According to HSE06 hybrid DFT, GeSi₃ [#148] ([0001] axis strained uniaxially by +1%) (remark: doubtful) has a theoretical energy band gap of 0.22 eV.

At the PBEsol+D3(BJ) level, LaFBr₂ [#194] (remark: doubtful: it relaxed to a cell whose proportions differ from the given one's by over 8%) shows a wavenumber of the lowest-lying optical phonon at the Brillouin zone centre (negative if imaginary) of 34.29 cm^-1.

According to HSE06 hybrid DFT, pyrochlore Sc2Si2O7 [Fd-3m] (at 4 GPa) has a unit-cell parameter a of 9.225 Å, a crystal density of 4.367 g/cm3, an average nearest-neighbour interatomic distance of 1.831 Å, a shortest Sc–neighbor distance in the first coordination shell of 1.997 Å, a longest Sc bond length in the first coordination shell of 1.997 Å and a relative change in volume ΔV/V_0 of -1.427 %. Measurements on Sc2Si2O7 (Fd-3m) at ambient pressure find a = 9.287 Å (powder, X-ray diffraction). Measurements on Sc2Si2O7 (pyrochlore, Fd-3m) at ambient pressure find a density of 4.28 g/cm³.

At the DFT (PBEsol) level, YZrF6 [Fm-3m] shows a ΔE_f of -3.67 eV/atom.

At the CHGNet 0.3.0 (machine-learned potential) level, trizinc divanadate (Zn₃V₂O₈) [#2] (remark: without LO-TO splitting) shows a maximum zone-center phonon frequency (no LO-TO splitting) of 835 cm^-1.

At the DFT (PBEsol) level, Ta2V2WCr [P4mm] shows a crystal density of 13.21 g/cm3, an average nearest-neighbour interatomic distance of 2.620 Å, an average nearest-neighbor distance around Ta (CN = 14) of 2.863 Å and an average nearest-neighbor distance around V (CN = 14) of 2.843 Å.

According to r²SCAN+SOC, the Ti-Al compound Ti₂Al₃ [#12] has an electronic density of states near the Fermi level (within about 0.2 eV) of 0.749 states/eV per atom.

According to r2SCAN meta-GGA, cubic boron nitride ([001] axis strained uniaxially by +2.4%) has a wavenumber of the lowest-lying optical phonon at the Brillouin zone centre (negative if imaginary) of 1007 cm^-1, a mean κ_lat (T = 300 K) of 757.4 W m-1 K-1, a κ_L perpendicular to c at room temperature of 761.2 W m-1 K-1, a κ_ph ∥ c at room temperature of 749.9 W m-1 K-1 and an average lattice thermal conductivity of the isotopically pure crystal at room temperature of 1689 W m-1 K-1. Experimentally, unstrained BN (cubic, F-43m) has a thermal conductivity of 6 W/(cm K) (polycrystal) and a thermal conductivity of 760 W/(m K) (300 K). Experimentally, unstrained BN (zincblende, F-43m) has a thermal conductivity of 7.6 W/(cm K) (298 K).